Simulation summary

According to PBEsol+U, the (110) surface plane of anatase (O2Ti) (6.6 Å thick film) has a γ_surf of 1.53 J/m². Experiment gives O2Ti (anatase, I41/amd) a mean surface energy of 0.74 J/m² (anhydrous surface). At the HSE06 level, a 2D sheet of MoSe3TeW in C2/m (1L nanosheet) shows a computed Eg of 1.77 eV. According to HSE06, the STeZn2 (11-20) surface in P3m1 (8.1 Å thick film) has a computed smallest direct gap of 2.973 eV. According to PBEsol, the CdHgTe3Zn (11-20) surface in P3m1 (4.5 Å thick film) has an electron affinity χ of 3.43 eV. At the PBE+D3(BJ) level, a 2D sheet of Br4CdHg in C2/m (2 layers thick) shows a mean distance to the closest neighbouring atom of 2.810 Å, a thickness excluding van der Waals radii of 9.536 Å and a mean interlayer d-spacing of 6.326 Å. According to PBE, Si2W in Fmmm has a DOS near EF (about ±0.4 eV) of 0.129 states/eV per atom. At the vdW-DF-C09 level, a sheet of H2Al2SO3 (remark: doubtful) shows an ionization energy of 2.93 eV. According to PBE, GeN3NaSi in Cm has an orientationally averaged effective hole mass (harmonic average) of 1.561 m0, a G_Hill of 94.94 GPa, a VRH Young's modulus of 238.0 GPa, a Poisson's ratio from the Hill-averaged bulk and shear moduli of 0.253, a polycrystalline longitudinal sound velocity of 8.551 km s⁻¹ and a vt (polycrystal) of 4.915 km s⁻¹. According to HSE06@PBE, neutral antisite gallium on the indium sublattice (GaIn) (site 1 of 2) in AlGaIn2S6 in R3 (30-site supercell) has a computed maximum gap around the Fermi energy of 1.470 eV and a computed occupied-unoccupied gap of 1.470 eV. According to optB86b-vdW, the Ir (001) surface (3.8 Å thick film) (remark: doubtful: it includes the strain energy of another functional's geometry) has a γ_surf of 3.30 J/m². According to r2SCAN+D4, a sheet of Sb2Se3 in Pnma (2 layers) has an ionization energy of 5.13 eV. As measured, Sb2Se3 (orthorhombic, Pbnm setting, Pnma) has an ionisation energy of 5.13 eV ((100) face, XPS valence band edge and secondary electron cut-off). According to r2SCAN, a neutral germanium-site vacancy (VGe) (next to 3 Ge and 1 Sn) in Ge3Sn in Fmm2 (32-site supercell) (remark: doubtful: a label or description may not fit the structure that was computed) has a DOS near EF (about ±0.4 eV) of 0.177 states/eV per atom. At the LDA level, indium incorporated on the lead sublattice (InPb) in CdPbTe2 in R-3m (site fraction 1/7) shows a substitutional energy of 0.11 eV. According to PBEsol, the RhRu (001) surface in C2/m (4.1 Å thick film) has an E_vac − EF of 5.11 eV. According to MACE-MPA-0 (machine-learned potential), LaSc3 in Pm-3m has a formation energy per atom of 0.08 eV/atom. At the r2SCAN level, a neutral antimony-site vacancy (VSb) (8-fold site) in AgSb3Ta2 in P-4m2 (relative to the pure elements, supercell of 24 atoms) shows an E_form of 2.78 eV. At the LDA level, Pb2SSe in R-3m (remark: doubtful: it includes the strain energy of another functional's geometry) shows a formation energy per atom of -0.56 eV/atom. According to r2SCAN+D3(BJ), Be2I3Br in Cm has a direction-averaged optical dielectric constant of 3.409 and a polarization-averaged long-wavelength refractive index of 1.846. At the PBEsol level, a neutral Hf vacancy in HfNb2TiSi4 in R3m (32-atom cell, from the pure elements) shows an E_form of 3.33 eV. At the r2SCAN level, the (10-10) surface plane of nickeline (AsNi) (9.4 Å thick film) shows a DOS near EF (about ±0.2 eV) of 0.685 states/eV per atom. According to AM05, Al2GaInO6 in Cm has a me* of 0.28 m0. At the PBEsol level, the (001) surface plane of ullmannite (NiSSb) (8.8 Å thick film) shows an E_vac − EF of 4.59 eV. According to PBE+D3, a neutral gallium-site vacancy (VGa) (site 2 of 6) in As2Ga6PSb3 in Pm (relative to the pure elements, supercell of 24 atoms) (remark: doubtful: it includes the strain energy of another functional's geometry) has an E_form of 1.47 eV. According to r2SCAN, the O4SiSn (010) surface in Pc (16.0 Å thick film) has a computed Eg of 3.29 eV. According to PBE+D3(BJ), a 2D sheet of tolbachite (Cl2Cu) in C2/m (2 layers thick) has a maximum site-projected spin moment of 0.498 μB. At the LDA level, a neutral hydrogen interstitial defect (H_i) in CGe3Si4 in Amm2 (relative to the pure elements, supercell of 32 atoms) (remark: doubtful: it includes the strain energy of another functional's geometry) shows an E_form of -1.28 eV. At the LDA level, Hf2ZrSe5Te in Cm (remark: doubtful: it includes the strain energy of another functional's geometry) shows a formation energy per atom of -1.29 eV/atom. According to PBE, Mg2Zn2H5F3 in Cm (remark: doubtful: the cell and its end members may not have kept one structure) has an E_mix (ref. MgZnF4 and MgZnH4, both P-421m) of -2.732 meV atom⁻¹. At the PBEsol level, indium incorporated on the silicon sublattice (InSi) (12-fold site) in Si2Ti in C2/c (site fraction 1/20) shows a DOS near EF (about ±0.4 eV) of 0.286 states/eV per atom. At the revPBE level, Be2GaTi3 in P-3m1 shows a DOS near EF (about ±0.4 eV) of 0.684 states/eV per atom. According to LDA, CdCu2S2SnTe2 in Fmm2 has a computed maximum gap around the Fermi energy of 0.209 eV and a computed occupied-unoccupied gap of 0.000 eV. According to PBE+D3(BJ), HfTiSe2Te2 in P2/m has a DOS near EF (about ±0.2 eV) of 0.288 states/eV per atom.